orthorhombic VOTe in Cmmm by DFT (PBE) => lattice constant a 6.419 angstrom, b lattice parameter 10.07 angstrom, lattice parameter c 3.114 angstrom, theoretical density 6.420 g/cm³, mean nearest-neighbor separation 2.207 angstrom, shortest interatomic distance 1.927 angstrom
tetragonal PbCdPF in P4/nmm, neutral lead-on-phosphorus antisite defect, 32-atom host supercell by HSEsol => computed energy of the lowest unoccupied state relative to the highest occupied state 0.000 eV, largest single-site spin moment (m<sub>max</sub>) 0.174 μ_B
tetragonal Fe<sub>2</sub>CoPd(110) in P4/mmm, film 7.8 angstroms in thickness by DFT (PBE) => mean nearest-neighbor separation 2.458 angstrom, film thickness t from the outermost nuclear positions 5.899 angstrom, shortest interatomic distance 2.375 angstrom
zinc-blende CdS(110), film 8.3 angstroms in thickness by HSEsol => computed electronic band gap 2.56 eV; vs lab value: bulk CdS (zincblende, F-43m): band gap 2.53 eV (300 K, direct)
hexagonal WMo<sub>3</sub>S<sub>2</sub>Te<sub>6</sub> in P-6m2, chlorine-on-sulfur substitution, 1 in every 6 substituted by rev-vdW-DF2 => lattice constant a 3.444 angstrom, lattice parameter c 27.25 angstrom, average nearest-neighbor distance at the 3-coordinate dopant site 2.585 angstrom, lattice volume change on a per-atom basis 0.170 %
quartz (SiO<sub>2</sub>) in P3<sub>2</sub>21, (10-10) face, film 7.1 angstroms in thickness by LAK (remark: doubtful: the cell's symmetry or starting geometry may have kept it from a lower structure) => valence band maximum below the vacuum level 7.72 eV; vs lab value: SiO2 (amorphous): ionisation energy 9.4 eV
wurtzite GaN in P63mc, (10-10) surface, 11.0 Å film by DFT (PBEsol) => valence band maximum below the vacuum level 5.74 eV; vs lab value: GaN (P63mc): ionisation energy 7.5 eV (p-type; sum of electron affinity and band gap)
orthorhombic In<sub>2</sub>GaAlAs<sub>4</sub> in Pmm2 by DFT (LDA) => θ<sub>D</sub>^el 291.1 K
hexagonal WSeTe in P6<sub>3</sub>mc, ultrathin sheet, 1 monolayer by DFT (LDA) (remark: doubtful) => valence band maximum below the vacuum level 4.72 eV
α-cristobalite GeO<sub>2</sub>(001) in P4<sub>1</sub>2<sub>1</sub>2, film 7.2 angstroms in thickness by DFT (r2SCAN) => electron affinity χ 5.48 eV
rhombohedral CdHgSSe(11-20) in R3m, film 4.2 angstroms in thickness by DFT (PBEsol) => E<sub>surf</sub> 0.23 J/m^2
BN, ultrathin sheet by DFT (PBEsol) => average in-plane Young's modulus of the sheet 277.0 N/m
tetragonal NiCo<sub>2</sub>S<sub>4</sub> in I4<sub>1</sub>/amd, neutral nickel-site vacancy, 28-atom host supercell by DFT (PBEsol) => DOS within ~0.4 eV of E<sub>F</sub> 0.566 states/eV per atom
trigonal WSSe in P3m1, ultrathin sheet, 3 layers thick by HSE06@PBE => computed electronic band gap 1.01 eV; vs lab value: WSSe (P3m1): optical gap 1.89 eV (film, 1 layer, 4 K, reflectance contrast and photoluminescence)
rhombohedral CsRbI<sub>2</sub> in R-3m by DFT (PBE) => conduction-band effective mass 0.35 m₀
trigonal Cd<sub>4</sub>SSe<sub>2</sub>Te in P3m1 by hybrid DFT (HSE06) => computed width of the largest electronic gap close to E<sub>F</sub> 0.948 eV, computed energy of the lowest unoccupied state relative to the highest occupied state 0.948 eV
orthorhombic MgSiN2 in Pna21, (010) surface, 16.2 Å film by HSE06@PBE => computed direct gap E<sub>g</sub>,dir 4.598 eV; vs lab value: MgSiN2 (Pna21): smallest direct gap 6.35 eV (film, optical transmittance)
monoclinic W<sub>2</sub>MoCrN<sub>4</sub>(010) in Cm, film 7.1 angstroms in thickness by DFT (r2SCAN) => magnetic moment 0.23 Bohr magnetons per atom
monoclinic Nb<sub>2</sub>As<sub>3</sub>P(010) in Cm, film 6.7 angstroms in thickness by DFT (r2SCAN) (remark: doubtful) => electron work function 4.61 eV
hexagonal TaHfSe<sub>4</sub> in P-6m2, iodine-on-selenium substitution (next to 3 Hf), 1 in every 16 substituted by DFT (PBE) (remark: doubtful: it includes the strain energy of another functional's geometry) => ΔE<sub>sub</sub> -0.15 eV
rhombohedral ZrTiNO in R3m, niobium-on-titanium substitution, 14.3% Nb-doped by DFT (r2SCAN) => lattice constant a 3.153 angstrom, lattice parameter c 15.39 angstrom, average nearest-neighbor distance at the 6-coordinate dopant site 2.290 angstrom, lattice volume change on a per-atom basis 0.739 %
orthorhombic SnGeO<sub>4</sub>(010) in Cmmm, film 6.6 angstroms in thickness by DFT (PBE) => computed electronic band gap 1.26 eV
NiCu in P-6m2, (11-20) surface, 4.9 Å film by PET-OMat-S (machine-learned potential) => E<sub>surf</sub> 2.11 J/m^2
alpha-CsHF<sub>2</sub>(100), film 12.2 angstroms in thickness by DFT (PBEsol) => film thickness t from the outermost nuclear positions 10.57 angstrom, shortest interatomic distance 1.095 angstrom
SnPbSeS in I-4m2 by DFT (PBEsol) => theoretical density 6.941 g/cm³, mean nearest-neighbor separation 2.913 angstrom, lattice constant a 5.936 angstrom, lattice parameter c 11.87 angstrom, average distance between Se and its 6 nearest neighbours 2.992 angstrom, average distance between S and its 6 nearest neighbours 2.944 angstrom
orthorhombic In<sub>3</sub>PAsSb(100) in Imm2, film 10.9 angstroms in thickness by hybrid DFT (HSE06) => computed direct gap E<sub>g</sub>,dir 1.136 eV
In8Te4Se3S, sheet by PBE+D3(BJ) (remark: doubtful: it includes the strain energy of another functional's geometry) => E<sub>mix</sub> (reference: In<sub>2</sub>TeSe and In<sub>2</sub>TeS sheets of the same type) -0.558 meV per atom
trigonal Hf<sub>2</sub>ZrSe<sub>6</sub> in P-31m, ultrathin sheet, 1 monolayer by PBE+D3(BJ) => mean nearest-neighbor separation 2.677 angstrom, separation of the outermost nuclei along the surface normal 3.178 angstrom, lattice constant a 6.474 angstrom
tetragonal CuAl<sub>3</sub> in P4/mmm, neutral aluminum-on-copper antisite defect, 32-atom host supercell by DFT (PBE) => avg. 1NN radial relaxation around the defect (+ outward, − inward) 0.043 angstrom, displacement d<sub>max</sub> of the most displaced host atom 0.101 angstrom
MgCd2O3 in P-3m1 by PBE0@PBE => computed direct gap E<sub>g</sub>,dir 2.543 eV
orthorhombic LiSi<sub>2</sub>N<sub>3</sub>(110) in Cmc2<sub>1</sub>, film 13.7 angstroms in thickness by PBE+D3 => electron affinity χ 1.80 eV
alpha-GeTe in R3m, antimony-on-tellurium substitution, 1 in every 16 substituted by DFT (r2SCAN) => computed width of the largest electronic gap close to E<sub>F</sub> 0.223 eV, computed energy of the lowest unoccupied state relative to the highest occupied state 0.000 eV; vs lab value: undoped GeTe (R3m): optical gap 0.8 eV (crystalline, approximate absorption edge, probably Burstein-shifted above the true gap)